Calculated properties

crystal & space group & case & method & remark & magnetic moment [μB/atom] & experimental value \\
\hline
PtNi2 & P21/m & (010) surface, 5.3 Å film & PBEsol & - & 0.63 & - \\
TiAlGa2O6 & R3 & - & optB88-vdW & - & 0.10 & - \\
Mn3Ge & Pm-3m & (1 1 1) surface plane, 8.3 Å film & PBE & - & 1.43 & - \\
NiPt & R-3m & (10-10) surface, 5.4 Å film & PBEsol & - & 0.60 & - \\
LiMnAs & P4/nmm & - & PBEsol & not the ground state & 0.52 & - \\
tetragonal rutile vanadium dioxide & - & (0 0 1) surface plane, 7.0 Å film & PBE+U & - & 0.33 & - \\
Ba4Sn2TiRuO12 & I4/mmm & - & PBEsol & - & 0.10 & - \\
full-Heusler VMn2Al & - & (1 1 0) surface plane, 6.1 Å film & PBEsol & doubtful & 0.78 & - \\
HfNb2VO8 & P2/m & - & PBEsol & - & 0.22 & - \\
VP2O7 & P21 & - & WC & - & 0.10 & - \\
L12 Fe3Pt & Pm-3m & - & PBEsol & - & 2.02 & saturation moment per atom 2.15 μB \\
FeGaCl6 & R3 & ultrathin sheet, 1 layer & LDA & doubtful: the cells may be in different spin or electronic states, so their differences needn't come from the stated change & 0.62 & - \\
MnCoPtNi & Pmm2 & - & LDA & - & 1.37 & - \\
Cu4Mn2SiGeS8 & Pm & - & r2SCAN & - & 0.62 & - \\
MnNiSeTe & P3m1 & (11-20) surface plane, 7.8 Å film & PBE & doubtful & 0.78 & - \\
L12 Ni3Fe & Pm-3m & - & r2SCAN & - & 1.31 & saturation moment per atom 1.22 μB (single crystal, 300 K, atomically ordered, volume magnetization) \\